PBEsol predicts that Li2GeO3 (lithium metagermanate) (No. 36) has a volume per atom of 11 Å³/atom. When it is measured, the volume is 10.66 Å³/atom (diffraction).
vdW-DF gives ordered Zr0.375Ti0.625Si (No. 25) (at 2 GPa) a volume per atom of 17 Å³/atom.
r2SCAN gives BiPdCuAg (No. 216) an average DOS within approximately ±0.2 eV of the Fermi level of 0.276 states/eV per atom and a ⟨vF⟩ of 8.143 10⁵ m/s.
optB88-vdW predicts that TiGe2O6 (No. 5) (+1.5% uniaxial strain along [001]) has a calculated direct gap Eg,dir of 4.153 eV.
MS2 predicts that NbPb2ScO6 (No. 38) (-0.5% biaxial strain in the (001) plane) (remark: doubtful) has an average electron effective mass of 0.35 m_0.
LDA (VWN) gives Cd2Bi2Te5 (P-3m1) (remark: doubtful) an average DOS within approximately ±0.2 eV of the Fermi level of 0.090 states/eV per atom.
PBEsol gives NiIrFe2 (No. 123) an average DOS within approximately ±0.2 eV of the Fermi level of 1.091 states/eV per atom, a DOS spin polarization near EF of -57.42 % and a largest on-site spin moment of 3.096 μB.
PBE gives ZnNi2PdSb4 (No. 10) (+3% biaxial strain in the (100) plane, other dimensions held) an average DOS within approximately ±0.2 eV of the Fermi level of 0.440 states/eV per atom, a strain energy per atom of 21.49 meV per atom and an average in-plane stress (tensile positive) of 5.426 GPa.
MACE-MPA-0 (machine-learned potential) predicts that K2ZnC2O6 (R-3m) (remark: doubtful: the cell is unstable against strain in DFT) has a single-crystal elastic constant C11 of 116.2 GPa, a single-crystal elastic constant C12 of 81.53 GPa, a single-crystal elastic constant C13 of 21.72 GPa, a single-crystal elastic constant C33 of 39.46 GPa and a single-crystal elastic constant C44 of -1.22 GPa.
PBE gives SnSr3Se (No. 156) a volume per atom of 41 Å³/atom.
LDA predicts that CuAl (Pm-3m) has an average DOS within approximately ±0.2 eV of the Fermi level of 0.306 states/eV per atom, a ⟨vF⟩ of 9.003 10⁵ m/s, a single-crystal elastic constant C11 of 133.2 GPa, a single-crystal elastic constant C12 of 141.5 GPa and a single-crystal elastic constant C44 of 55.53 GPa.
PBEsol gives MgKCsTe2 (No. 115) a calculated bandgap of 1.3 eV.
PBE gives NiCoMo4 (No. 166) (at 3 GPa) a ΔV/V of -1.725 %.
PBE predicts that AuInO (No. 67) has an average DOS within approximately ±0.4 eV of the Fermi level of 0.127 states/eV per atom.
revPBE gives CdCa2Ge (No. 69) (-1% uniaxial strain along [001]) an average DOS within approximately ±0.2 eV of the Fermi level of 0.335 states/eV per atom, a strain energy per atom of 0.509 meV per atom and a longitudinal stress in uniaxial tension (+) or compression (−) of -0.545 GPa.
HSE06@PBE gives ordered Sn0.5Ge0.5Bi2S4 (No. 12) a calculated bandgap of 1.0 eV.
rev-vdW-DF2 predicts that BN (boron nitride) (No. 42) has a lowest zone-centre optic mode frequency (negative when imaginary) of 744.5 1/cm.
PBEsol gives TaNbN2 (P-6) (+3% uniaxial strain along [0001]) an average DOS within approximately ±0.4 eV of the Fermi level of 0.139 states/eV per atom, a strain energy per atom of 16.56 meV per atom and a longitudinal stress in uniaxial tension (+) or compression (−) of 15.72 GPa.
PBE predicts that ordered Hf0.25Zr0.5Ti0.25O2 (No. 115) (at 16 GPa) has a ΔV/V of -7.801 %.
PET-MAD-S 1.6 (machine-learned potential) predicts that cubic RbCdF3 (Pm-3m) (on the lattice of KCdF3) (remark: without LO-TO splitting) has a highest-frequency Γ mode without LO–TO splitting of 453 1/cm.
PBEsol gives SnNiAg2 (No. 225) (on the lattice of Cu2NiSn) an average DOS within approximately ±0.2 eV of the Fermi level of 0.390 states/eV per atom, a ⟨vF⟩ of 8.393 10⁵ m/s and a largest on-site spin moment of 0.000 μB.
PBE gives dreyerite (BVO) (+2.4% uniaxial strain along [110]) an average electron effective mass of 1.27 m_0.
PBE+D3(BJ) gives ordered W0.5Mo0.5S1.5Se0.5 (No. 156) a volume per atom of 18 Å³/atom.
HSE06@PBE gives Sb2AsPO10 (No. 5) (-2.25% uniaxial strain along [001]) a calculated bandgap of 4.0 eV.